zinc-blende Si0.5Ge0.5 by WC -> mean atomic volume 21.8 Å3/atom
monoclinic Mo2W5 [C2/m, monoclinic] by PET-OMat-S (machine-learned potential) -> mean atomic volume 16.1 Å3/atom
RuIr [P-6m2] by GGA-PBE -> mean atomic volume 14.1 Å3/atom
monoclinic Al4MoTi [C2/m, monoclinic] by EAM (force field) (remark: doubtful: it relaxed to a cell whose proportions differ from the given one's by over 8%) -> mean atomic volume 17.1 Å3/atom
monoclinic ordered Cd0.25Hg0.25Mg0.125Zn0.375Se [Cm, monoclinic] by PET-MAD-S 1.6 (machine-learned potential) -> mean atomic volume 26.3 Å3/atom
monoclinic In6S7 [P21/m, monoclinic] by GGA-PBEsol -> mean atomic volume 22.6 Å3/atom; vs measured: volume 22.86 Å³/atom (diffraction)
CsCl-type InY by rVV10 -> mean atomic volume 26.8 Å3/atom; vs measured: volume 27.65 Å³/atom (diffraction)
AgLi [R-3m] by GGA-PBEsol -> mean atomic volume 15.0 Å3/atom; vs measured: AgLi (Pm-3m): volume 15.90 Å³/atom (diffraction)